Calculated properties

GeSiC (space group Ima2) was studied in DFT (r2SCAN), where its volume equals 13.7 Å³ per atom.
Within DFT-PBEsol, Zr3AlP (space group Cmcm) is found to have a density of 5.506 g/cm³, a mean distance to the nearest neighbour of 2.573 Å, a lattice constant a of 3.658 Å, a lattice constant b of 11.38 Å, a lattice constant c of 9.609 Å and a mean distance from the Al site to its 8 nearest neighbours of 2.948 Å.
Pt$_2$Ta (space group Immm) was studied in DFT-PBEsol, where its lowest optical phonon at the zone centre (negative if imaginary) equals 109.5 cm⁻¹.
Within DFT (r2SCAN), Ca2Au2Cu3 (space group C2/m) is found to have a mean distance from the Cu site to its first shell of neighbours of 2.919 Å.
Al3S4 (space group C2/m) was studied in hybrid DFT (HSE06), where its density of states within about 0.2 eV of the Fermi level equals 0.130 states/eV per atom.
Within DFT (LDA), Mn3FeAl4 (space group P4/mmm) is found to have a volume of 11.8 Å³ per atom.
Within DFT (r2SCAN), Ag$_2$W$_2$NbTa$_3$ (space group Pmm2) is found to have a density of states within about 0.2 eV of the Fermi level of 0.803 states/eV per atom.
Sb$_3$N$_5$ (space group C2/c) was studied in hybrid DFT (HSE06), where its volume equals 17.2 Å³ per atom.
Within DFT (r2SCAN), Pb$_2$Sn$_2$GeSTe$_4$ (space group Imm2) (-1% biaxial strain parallel to (001)) is found to have a computed band gap of 0.61 eV.
W$_5$Ti$_3$ (space group Im-3m) was studied in AM05, where its computed band gap equals 0.00 eV.
NaNbWO6 (space group P-421m) (+0.5% biaxial strain in the (001) plane) was studied in PET-MAD-S 1.6 (machine-learned potential), where its volume equals 12.5 Å³ per atom.
Within DFT (LDA), MgPb4Se5 (space group R-3m) is found to have a computed band gap of 0.29 eV.
Within rVV10, Sn$_3$Si$_3$C$_4$Ge$_2$ (space group P3m1) (under 2 GPa) is found to have a density of states within about 0.4 eV of the Fermi level of 0.137 states/eV per atom.
C$_4$H$_8$N$_{10}$O$_8$ (space group P-1) (+0.8% biaxial strain parallel to (010)) was studied in rVV10, where its energy relative to the unstrained cell equals 0.109 meV/atom and its mean in-plane stress, positive in tension equals 0.221 GPa.
HgCN$_2$ (space group P2$_1$/c) (-0.5% biaxial strain parallel to (001)) was studied in hybrid DFT (HSE06), where its onset of strong absorption (10 per μm) equals 4.101 eV, its reflectance at 589 nm equals 13.92 %, its refractive index at 589 nm equals 2.190, its extinction coefficient at 589 nm equals 0.000, its refractive index at 193 nm equals 2.119 and its extinction coefficient at 193 nm equals 0.658.
Within hybrid DFT (HSE06), GaRhRuMn (space group R3m) (under 3 GPa) is found to have a computed band gap of 0.00 eV.
Within DFT-PBEsol, Mo2CoNi2Si4 (space group P3m1) is found to have a density of states within about 0.2 eV of the Fermi level of 0.457 states/eV per atom, a shear modulus (Hill average) of 66.22 GPa, a Young's modulus (Hill average) of 178.2 GPa, an elastic constant C11 of 257.2 GPa, an elastic constant C12 of 168.2 GPa and an elastic constant C13 of 146.3 GPa.
Within DFT (LDA), Ge$_2$TiSe$_2$Te$_2$ (space group C2/m) (fixed Ge$_2$SnSe$_2$Te$_2$ cell) (remark: doubtful: the gap is so narrow that the bands may be crossed or inverted) is found to have a computed band gap of 0.02 eV.
Within DFT-PBEsol, Co$_2$Y$_2$LaB$_2$P$_3$ (space group I4/mmm) is found to have an energy of formation of -0.87 eV per atom.
Pb$_4$GeSTe$_4$ (space group I4mm) was studied in DFT-PBEsol, where its lattice constant a equals 4.433 Å, its lattice constant c equals 31.43 Å, its density equals 7.766 g/cm³ and its mean distance to the nearest neighbour equals 2.979 Å.
Within evGW@r2SCAN, AgRb$_5$O$_2$Se (space group P4/mmm) (fixed Rb$_5$AgO$_2$Te cell) is found to have a computed band gap of 3.34 eV.
Pt$_3$Fe$_8$Ni (space group P2/m) was studied in hybrid DFT (HSE06), where its computed band gap equals 0.00 eV.
Within rev-vdW-DF2+SOC, MnRbP (space group P4/nmm) (remark: doubtful: the result may owe much to the strain of another method's geometry) is found to have a density of states within about 0.2 eV of the Fermi level of 0.528 states/eV per atom and a largest spin moment on one atom of 2.695 μB. When MnRbP (P4/nmm) is measured, the ordered moment is 3.87 μB (powder, for Mn, 12.5 K, neutron diffraction).
InMoMg$_2$O$_6$ (space group R3) (+2% biaxial strain parallel to (0001)) was studied in PBEsol+SOC, where its largest spin moment on one atom equals 0.768 μB and its largest orbital moment on one atom, in size equals 0.094 μB.
Ti3FeS6 (space group R-3) was studied in hybrid DFT (HSE06) (remark: doubtful: it includes the strain energy of another functional's geometry), where its energy of formation equals -1.23 eV per atom.
Within M11-L, RuY (space group Pm-3m) is found to have a density of states within about 0.2 eV of the Fermi level of 0.583 states/eV per atom and a mean Fermi velocity of 7.835 10⁵ m/s.
Within SevenNet-l3i5 (machine-learned potential), YRu2NiGa4 (space group R-3m) (on the lattice of YCo2NiGa4) is found to have a shear modulus (Hill average) of 45.85 GPa, a Young's modulus (Hill average) of 124.7 GPa, an elastic constant C11 of 282.2 GPa, an elastic constant C12 of 172.0 GPa, an elastic constant C13 of 115.6 GPa and an elastic constant C33 of 131.7 GPa.
Within mBJ, HgCd$_7$SeTe$_7$ (space group Pmm2) is found to have a computed smallest direct gap of 1.220 eV.
GaNiY$_2$ (space group P4/mmm) was studied in DFT (r2SCAN), where its energy of formation equals -0.51 eV per atom.
Within PET-OMat-S (machine-learned potential), ZrNb4N5 (space group C2/m) is found to have an energy of formation of -1.12 eV per atom.
Within HSE06+D3, As2O3 (space group R3m) (-3% uniaxial strain along [1-100], other dimensions held) is found to have a mean distance to the nearest neighbour of 1.781 Å, a shortest distance from As to its first shell of neighbours of 1.777 Å and a longest distance from As to its first shell of neighbours of 1.787 Å.
Cu$_2$Ni$_4$Co (space group C2/m) was studied in EAM (force field), where its shear modulus (Hill average) equals 77.00 GPa, its Young's modulus (Hill average) equals 199.6 GPa, its Poisson's ratio (Hill average) equals 0.296, its longitudinal speed of sound in a polycrystal equals 5.457 km/s, its transverse speed of sound in a polycrystal equals 2.937 km/s and its elastic Debye temperature equals 436.5 K.